Computed values

r²SCAN+rVV10 gives NdTe (space group Fm-3m) an atomic volume of 32 Å³ per atom. When it is measured, the volume is 30.99 Å³/atom (diffraction).

r²SCAN+U gives Ba4CoRe2O12 (space group R-3m, no. 166) an atomic volume of 14 Å³ per atom.

r²SCAN gives RbLi5Se3 (space group P-3m1, no. 164) an atomic volume of 22 Å³ per atom.

r²SCAN gives KScCl3 (space group Pnma) an atomic volume of 26 Å³ per atom.

r²SCAN gives Ca2Hf7O16 (space group R-3, no. 148) an atomic volume of 12 Å³ per atom. In experiments on Ca2Hf7O16 (R-3), the volume is 12.21 Å³/atom (diffraction).

r²SCAN+U+rVV10 gives CaMnBr4 (space group Fdd2, no. 43) an atomic volume of 29 Å³ per atom.

r²SCAN predicts that BiOsSe (space group P2_1/c, no. 14) has an atomic volume of 21 Å³ per atom.

r²SCAN predicts that Sr2ZnIrO6 (space group P2_1/c, no. 14) has an atomic volume of 12 Å³ per atom.

HSEsol predicts that Be3P2 (space group I4_1/acd, no. 142) has an atomic volume of 13 Å³ per atom.

r²SCAN predicts that TiCuAl (space group Amm2, no. 38) has an atomic volume of 15 Å³ per atom.

r²SCAN gives Ba5PdAlPb (space group Fmmm) an atomic volume of 41 Å³ per atom.

r²SCAN gives LiMn2F6 (space group C2, no. 5) an atomic volume of 11 Å³ per atom.

r²SCAN gives Gd2NiSnO6 (space group P2_1/c, no. 14) an atomic volume of 12 Å³ per atom.

r²SCAN gives LiLaSi2S6 (space group C2, no. 5) an atomic volume of 23 Å³ per atom.

r²SCAN+U+rVV10 gives NaMoCl6 (space group P-1, no. 2) an atomic volume of 25 Å³ per atom.

r²SCAN gives LaBiSb4 (space group P2_1/m, no. 11) an atomic volume of 33 Å³ per atom.

r²SCAN+rVV10 gives SO3 (space group P2_1/c, no. 14) an atomic volume of 13 Å³ per atom. In experiments on it, the volume is 13.78 Å³/atom (diffraction).

GGA-PBEsol gives Zr2Ti2Cu3 (space group P6/mmm) an atomic volume of 15 Å³ per atom.

r²SCAN+rVV10 gives Cs2KYCl6 (space group Fm-3m) an atomic volume of 34 Å³ per atom.

r²SCAN+rVV10 predicts that Sn2OICl (space group Cmme, no. 67) has an atomic volume of 25 Å³ per atom.

r²SCAN+U predicts that Li2Co2(SO4)3 (space group I222, no. 23) has an atomic volume of 13 Å³ per atom.

optB86b-vdW gives SbNH3Cl5 (space group P1, no. 1) an atomic volume of 21 Å³ per atom.

r²SCAN+U gives NaVO2 (space group I4_1/a, no. 88) an atomic volume of 10 Å³ per atom.

r²SCAN predicts that filled skutterudite GdFe4P12 has an atomic volume of 14 Å³ per atom. In the lab, it shows a volume of 13.93 Å³/atom (diffraction).

r²SCAN gives Rb2LuYO4 (space group P-3m1, no. 164) an atomic volume of 17 Å³ per atom.

r²SCAN predicts that MgMnCu4H (space group F-43m) has an atomic volume of 13 Å³ per atom.

r²SCAN+rVV10 predicts that Sb2PoO2 (space group C2/m) has an atomic volume of 20 Å³ per atom.

r²SCAN+rVV10 predicts that K2LuTe2Cl (space group P63/mmc) has an atomic volume of 33 Å³ per atom.

r²SCAN predicts that NbRuB (space group Pmma, no. 51) has an atomic volume of 12 Å³ per atom.

r²SCAN predicts that Cs2Al2Sb2O7 (space group P-3m1, no. 164) has an atomic volume of 20 Å³ per atom.

r²SCAN+rVV10 gives CaMo3N6 (space group P6_3/mcm, no. 193) an atomic volume of 13 Å³ per atom.

r²SCAN predicts that Ti5Ni11 (space group Amm2, no. 38) has an atomic volume of 12 Å³ per atom.